DFT results

At the GGA-PBEsol level, ScGa₃O₆ (Cm, No. 8) shows an average volume per atom of 10.6 Å3/atom.
At the GGA-PBEsol level, In₂GaAlN₄ (P3m1, No. 156) (biaxially strained by -0.5% in the (0001) plane) shows an average volume per atom of 13.1 Å3/atom.
According to GGA-PBEsol, KCuNbN₂ (P4̄m2, No. 115) has an average volume per atom of 16.8 Å3/atom.
According to RPBE, PbGe (F4̄3m, No. 216) has an average volume per atom of 34.8 Å3/atom.
At the GGA-PBE level, Lu₁₂Fe₂Pb₃ (I4/mmm, No. 139) shows an average volume per atom of 26.1 Å3/atom.
At the r²SCAN level, CuPt-ordered InGaSb2 (R3m) shows an average volume per atom of 32.1 Å3/atom.
At the GGA-PBEsol level, Pt2Ni2GeSi3 (Pm) (-1% uniaxial strain along [100]) shows an average volume per atom of 13.6 Å3/atom.
At the r2SCAN+SOC level, WRuN (P4/nmm, No. 129) (uniaxial [100] strain of +2.4%) shows an average volume per atom of 11.6 Å3/atom.
According to GGA-PBEsol, Sr₂CuBiO₆ (Fm3̄m, No. 225) has an average volume per atom of 13.0 Å3/atom.
According to PET-MAD-S 1.6 (machine-learned potential), TaWC2 (R-3m) has an average volume per atom of 10.7 Å3/atom.
According to GGA-PBE, alpha-titanium has an average volume per atom of 17.3 Å3/atom. Experimentally, it has a volume of 17.66 Å³/atom (diffraction).
According to r²SCAN, wurtzite cadmium(II) telluride (P6₃mc, No. 186) has an average volume per atom of 35.3 Å3/atom. Measurements on CdTe (F-43m) find a volume of 34.01 Å³/atom (diffraction).
According to PBE+D3(BJ), WMo₃S₅Se₃ (Pm, No. 6) (uniaxial [010] strain of +2%) has an average volume per atom of 18.5 Å3/atom.
According to revPBE, In₃B₂P₃Sb₂ (R3m, No. 160) (under 4 GPa pressure) has an average volume per atom of 22.0 Å3/atom.
At the rev-vdW-DF2 level, orthorhombic palladium disulfide (biaxially strained by -1% in the (001) plane) shows an average volume per atom of 19.0 Å3/atom. In the lab, unstrained PdS2 (Pbca) shows a volume of 18.99 Å³/atom (diffraction).
At the revPBE+D3(BJ) level, In₂AlN₃ (Cmc2₁, No. 36) (biaxially strained by -2.4% in the (100) plane) shows an average volume per atom of 13.4 Å3/atom.